Calculated properties

PBE+D3 predicts that ordered InP0.5As0.5 (No. 115) (biaxially strained by +1.2% in the (001) plane) (remark: without LO-TO splitting) has a highest optical phonon frequency at Γ of 290 cm⁻¹.
PET-OMat-S (machine-learned potential) predicts that Ir6GeAs (No. 166) (remark: without LO-TO splitting) has a highest optical phonon frequency at Γ of 288 cm⁻¹.
LDA predicts that Pb4C3Ge (No. 215) (remark: without LO-TO splitting) has a highest optical phonon frequency at Γ of 472 cm⁻¹.
GFN1-xTB (tight binding) gives wurtzite InAs (P63mc) (remark: without LO-TO splitting) a highest optical phonon frequency at Γ of 232 cm⁻¹. When InAs (P63mc) is measured, the highest zone-centre phonon is 217.2 cm⁻¹ (nanostructure, 78 K, Raman scattering).